Calculated properties

[r2SCAN+D3(BJ)] C24H20Si [P-42_1c, tetragonal], +0.5% isotropic strain within the (110) plane: average electron effective mass = 1.88 m_0
[PET-MAD-S 1.6 (machine-learned potential)] KHgCl3 [Pm-3m, cubic]: K_0 = 33 GPa
[LDA (VWN)] KAgO2 [Pmmm, orthorhombic]: directional harmonic mean hole mass ⟨1/m_h*⟩⁻¹ = 1.873 m_0
[DFT (r2SCAN)] NiCd3 [Pm-3m]: density of states N(E) averaged over approximately E_F ± 0.2 eV = 0.411 states/eV per atom, average v_F = 8.742 10⁵ m/s, Voigt–Reuss–Hill shear modulus = 28.88 GPa, aggregate Young's modulus Y (VRH) = 78.53 GPa, C11 = 113.3 GPa, C12 = 82.99 GPa
[DFT (r2SCAN)] ordered MgSe0.5S0.5 [P-4m2, tetragonal], ε_[100] = -2%, uniaxial: cell volume per atom = 24.1 Å³/atom
[DFT (r2SCAN)] Cs2PdO2 [Immm, orthorhombic], in the Rb2PdO2 lattice: directional harmonic mean hole mass ⟨1/m_h*⟩⁻¹ = 1.294 m_0, Voigt–Reuss–Hill shear modulus = 40.80 GPa, aggregate Young's modulus Y (VRH) = 108.2 GPa, Poisson's ratio (Hill) = 0.326, longitudinal wave speed c_L in a polycrystal = 4.596 km/s
[hybrid DFT (HSE06)] C3NH5I, sheet, on the lattice of C3NH5Br: height difference Δz between the highest and lowest atoms = 4.673 Å, mean distance between the iodine site and the 3 closest atoms = 2.430 Å
[SOGGA] Mn3Ge [P6_3/mmc, hexagonal], pressure: 12 GPa: total magnetic moment per atom = 1.00 Bohr magnetons per atom; vs measured: Mn3Ge (D0_22, I4/mmm) at ambient pressure: saturation moment per atom = 0.23 μB (298 K, composition Mn3.4Ge)
[r2SCAN+D3(BJ)] Sn3SSe5 [Cm]: cell volume per atom = 25.8 Å³/atom
[DFT (r2SCAN)] CaLuSi2 [Amm2, orthorhombic]: cell volume per atom = 21.5 Å³/atom
[DFT-PBEsol] Mg4Pt2PdZn [R-3m, rhombohedral] (remark: without LO-TO splitting): ω_max(Γ) = 299 cm-1
[DFT-PBEsol] cubic SrVO3 [Pm-3m], +0.5% uniaxial strain along [110] (remark: doubtful): largest local spin magnetic moment μ_spin = 0.255 Bohr magnetons
[DFT-PBEsol] GaIn2N3 [Amm2, orthorhombic]: density of states N(E) averaged over approximately E_F ± 0.4 eV = 0.146 states/eV per atom
[DFT-PBEsol] BaLi4Sb2 [R-3m, rhombohedral], [0001]–[11-20] shear strain: +4.5%: calculated bandgap energy = 0.35 eV
[optPBE-vdW] AgCu4CoSn2 [Pmm2, orthorhombic], -1% isotropic strain within the (010) plane: average in-plane stress (σ_xx + σ_yy)/2 (tensile > 0) = -1.459 GPa
[SevenNet-0 (machine-learned potential)] ZrW2NbC4 [C2/m, monoclinic] (remark: without LO-TO splitting): ω_max(Γ) = 579 cm-1
[DFT (r2SCAN)] Pb4SrTe5 [R-3m], +0.8% biaxial strain in the (0001) plane: average electron effective mass = 0.20 m_0
[DFT-PBEsol] Li2ZnSnS4 [P-42c, tetragonal]: calculated minimum direct band gap = 2.110 eV; vs measured: Li2ZnSnS4 (Pc): band gap = 2.87 eV (powder, diffuse reflectance)
[DFT (LDA)] CO2 (carbon dioxide) [Pnma, orthorhombic], pressure: 3 GPa: cell volume per atom = 10.9 Å³/atom; vs measured: CO2 (Pa-3) at ambient pressure: volume = 14.82 Å³/atom (150 K, diffraction)
[hybrid DFT (HSE06)] CsPbInCl6 [P312], +0.75% biaxial strain in the (0001) plane: cell length a = 7.266 Å, lattice constant c = 7.448 Å, D_calc = 3.256 g cm⁻³, average nearest-neighbor distance ⟨d_NN⟩ = 2.693 Å, smallest first-neighbour distance of chlorine = 2.541 Å, maximum first-shell bond length around chlorine = 2.541 Å
[MACE-MPA-0 (machine-learned potential)] Pb2Sn2ZnS5 [R3m, rhombohedral] (remark: doubtful: it relaxed to a cell whose proportions differ from the given one's by over 8%): cell volume per atom = 25.4 Å³/atom
[hybrid DFT (HSE06)] B3AlP3As [Pmm2, orthorhombic]: calculated bandgap energy = 0.76 eV
[DFT (r2SCAN)] PbSiO4 [F-43m, cubic] (remark: without LO-TO splitting): ω_max(Γ) = 1055 cm-1
[DFT (LDA)] MnFe2PdPt2 [P4mm, tetragonal], in the MnFe2PdNi2 lattice: total magnetic moment per atom = 1.36 Bohr magnetons per atom